Calculated properties

Crystal, Symmetry, Case, measured, Functional, Remark, Result
Mg3La3Pt2Pd, No. 189, "(0001) biaxial strain, ε = -0.5%", -, SCAN, -, "near-Fermi-level density of states (DOS, window half-width ≈ 0.2 eV) 0.732 states/eV per atom"
U2PN2, No. 139, -, "U2PN2 (P-3m1): ordered moment = 1.7 μB (for U, 4.2 K)", LDA, "doubtful: differences from other cells or methods may come from unequal k-meshes, smearings or other settings", largest single-site spin moment (m_max) 0.181 μ_B
YScO4, No. 8, "(001) biaxial strain, ε = +1%", -, HSE06, -, effective mass of electrons 1.38 m_e
Hf6C2B, P-31m, P-31m order with 33% unlike pairs, -, MS0, doubtful: it includes the strain energy of another functional's geometry, enthalpy of formation -0.49 eV/atom
Mg2GeSiO6, No. 9, -, -, PBEsol, -, calculated band gap Eg 3.29 eV
Mg2HgZnS4, Cm, +3% biaxial strain in the (010) plane, -, PET-OMat-S (machine-learned potential), -, mean atomic volume 24.0 Å^3/atom
Al5Ga3N4As4, No. 160, -, -, r²SCAN, -, mean atomic volume 16.2 Å^3/atom
Zr6InSi, No. 187, -, -, HSEsol, -, "near-Fermi-level density of states (DOS, window half-width ≈ 0.2 eV) 0.449 states/eV per atom"
Rb2PbBr4, No. 12, -, -, r²SCAN, doubtful: it relaxed to a cell whose proportions differ from the given one's by over 8%, mean atomic volume 37.5 Å^3/atom
Cs4NaLiB2P4, Cm, -, -, WC, -, hole eff. mass (directional harmonic avg.) 1.321 m_e
BiSbOS2, No. 129, -, -, rev-vdW-DF2, without LO-TO splitting, highest Γ-point phonon frequency 467 1/cm
CrIr2Te4, No. 12, -, -, r²SCAN, -, calculated band gap Eg 0.00 eV
Ca6VSO7, No. 216, -, -, CHGNet 0.3.0 (machine-learned potential), -, mean atomic volume 15.8 Å^3/atom
Zr3Pd4Sb4, I-42m, -, -, HSE06, -, calculated band gap Eg 0.95 eV
Mg4SiGe3P2As6, No. 1, +1.5% uniaxial strain parallel to [001], -, HSE06, -, calculated minimum direct band gap 1.844 eV
SnC, No. 160, -, -, r²SCAN, -, density ρ 6.747 g/cm³; ⟨dNN⟩ 2.185 Å; a-axis lattice constant 3.569 Å; lattice constant c 78.75 Å; avg. NN distance at the Sn site (4 neighbors) 2.186 Å
SnSiTe3, No. 162, "(0001) biaxial strain, ε = +0.75%", -, HSE06, -, calculated band gap Eg 0.00 eV
PtZn2Ge, P63/mmc, -, -, MACE-MPA-0 (machine-learned potential), -, mean atomic volume 16.3 Å^3/atom
WSnO4, No. 52, -, volume = 13.65 Å³/atom (diffraction), PET-OMAD-S+D3(BJ) (machine-learned potential), -, mean atomic volume 13.2 Å^3/atom
Na2SrO2, No. 164, -, -, PBEsol, -, mean atomic volume 15.1 Å^3/atom
Ti2Nb2AgCu5, P4mm, -, -, r²SCAN, -, "near-Fermi-level density of states (DOS, window half-width ≈ 0.2 eV) 0.620 states/eV per atom; spin polarization P close to the Fermi level 4.82 %; largest single-site spin moment (m_max) 0.347 μ_B"
Ti3GeO, Cmcm, -, -, PBEsol, -, enthalpy of formation -1.55 eV/atom
FeSi5, No. 140, "(001) biaxial strain, ε = -3%", -, MS-PBEl, -, "near-Fermi-level density of states (DOS, window half-width ≈ 0.4 eV) 0.482 states/eV per atom; strain energy Es 25.83 meV atom⁻¹; direction-averaged in-plane stress σip (positive for tension) -10.98 GPa"
LaSc6InN8, No. 12, -, -, PET-OMat-S+D3(BJ) (machine-learned potential), -, bulk elastic modulus 179 GPa
FeSi2, Cmce, -, hole mass = 0.9 m_e (multi-band fit to Udono's measured conductivity), r²SCAN, -, hole eff. mass (directional harmonic avg.) 0.258 m_e
C2CuN2Se2, No. 12, -, -, rVV10, -, mean atomic volume 18.2 Å^3/atom
C18H12N2O2, No. 5, pressure: 4 GPa, -, HISS, -, calculated minimum direct band gap 3.795 eV
Ti2TaV3C4, No. 164, pressure: 8 GPa, -, mBEEF, -, "near-Fermi-level density of states (DOS, window half-width ≈ 0.2 eV) 0.445 states/eV per atom; spin polarization P close to the Fermi level 19.01 %; largest single-site spin moment (m_max) 1.062 μ_B"
Ti3Co2Cu, No. 164, -, -, WC, -, magnetization M 0.16 μB/atom
NaInSe2, No. 122, -, NaInSe2 (R-3m): volume = 23.79 Å³/atom (diffraction), PBEsol, -, mean atomic volume 29.9 Å^3/atom
YLuSb, No. 129, -, -, PET-MAD-S 1.6 (machine-learned potential), -, "c44 28.51 GPa; νH 0.277; speed of sound (longitudinal, polycrystalline) 3.602 km/s; vt (polycrystal) 2.001 km/s; Debye temperature (elastic) 220.1 K"
Ag7Cu, No. 12, -, -, PET-OMAD-S (machine-learned potential), -, lowest zone-centre optic mode frequency (negative when imaginary) 57.86 1/cm